{"compound": "wurtzite InP", "space_group": "#186", "method": "HSE06@PBE", "calculated smallest direct gap [eV]": 1.569, "experimental value": "InP (P63mc): band gap 1.42 eV (nanostructure, 300 K, photoluminescence)"}
{"compound": "ordered Hf0.5Zr0.5O2", "space_group": "#14", "method": "DFT-PBE", "calculated smallest direct gap [eV]": 3.833}
{"compound": "ordered Hf0.5Zr0.5Se2", "space_group": "#12", "system": "sheet, 2 layers thick", "method": "HSE06@PBE", "calculated smallest direct gap [eV]": 1.132}
{"compound": "InAlN2", "space_group": "P3m1", "system": "(11-20) surface, 9.8 Å film", "method": "PBEsol+D3", "calculated smallest direct gap [eV]": 1.084, "experimental value": "Al0.5In0.5N (alloy, wurtzite, P63mc): optical gap 2.56 eV (film, sputtered on sapphire, degenerate n-type 10^20-10^21 cm-3, Burstein-Moss shifted)"}
{"compound": "InSc2N3", "space_group": "#156", "system": "(11-20) facet, 5.2 Å thick film", "method": "DFT-HSE06", "calculated smallest direct gap [eV]": 1.992}
{"compound": "ordered AlP0.5As0.5", "space_group": "#160", "system": "(11-20) facet, 7.9 Å thick film", "method": "DFT-PBE", "calculated smallest direct gap [eV]": 1.576}
{"compound": "InAs", "system": "(110) film, roughly 9 angstroms thick", "method": "HSE06@PBE", "calculated smallest direct gap [eV]": 1.367}
{"compound": "YInScAlN4", "space_group": "#8", "system": "(010) facet, 8.8 Å thick film", "method": "HSEsol", "calculated smallest direct gap [eV]": 2.238}